Calculated properties

formula	space group	system	method	remark	result	measured
orthorhombic Mo₃VSi₄	Pmmm, orthorhombic	-	DFT-r2SCAN	-	formation enthalpy -0.08 eV atom⁻¹	-
Sc6Al2CN	Fm-3m	+1.2% uniaxial strain along [111]	DFT-PBEsol	-	room-temperature resistivity 22.3 μΩ cm	-
tetragonal BeCdSi₂As₄	I-4, tetragonal	under uniaxial strain of -0.75% in the [001] direction	WC	-	calculated band gap 1.05 eV	-
trigonal Nb₂Ru	P-3m1, trigonal	6 GPa	DFT-PBEsol	-	N(E) within ~0.2 eV of E_F 0.483 states/eV per atom	-
tetragonal Mg₂HfZr₃In₆	I4mm, tetragonal	4.5 GPa	DFT-PBEsol	-	wavenumber of the lowest-lying optical phonon at the Brillouin zone centre (negative if imaginary) 53.86 cm-1	-
monoclinic ordered InSe₀.₅S₀.₅	P2/m, monoclinic	-	r2SCAN+D3(BJ)	-	volume 28.2 Å³/atom	-
B3 ZnO	-	-	PET-OMAD-S (machine-learned potential)	without LO-TO splitting	highest-frequency Γ mode without LO–TO splitting 380 cm-1	ZnO (P63mc): highest zone-centre phonon 552 cm⁻¹ (the silent B1 mode, at 10 K, by inelastic neutron scattering, on a single crystal)
RhPt3B4	C222	-	AM05	doubtful: it includes the strain energy of another functional's geometry	formation enthalpy -0.10 eV atom⁻¹	-